With HSE06+D3, we obtain for N [P4_2/mnm, No. 136] a computed E_gap of 9.08 eV. When N2 (Pa-3) is measured, the optical gap is 8.5 eV (film, 6 K, VUV absorption). With TM, we obtain for AgGaO2 [Pna21] (-1% biaxial strain in the (100) plane) (remark: doubtful) a harmonic average of the effective mass of holes over crystal directions of 3.203 m_0. Calculations on Cd4MnS4Se [I-4] (no spin) with PBEsol yield a mean atomic volume of 23.5 Å³/atom. Calculations on NaScAg2Cl6 [R3, No. 146] (at 6 GPa) with DD-r2SCANH yield a computed direct band gap of 5.628 eV.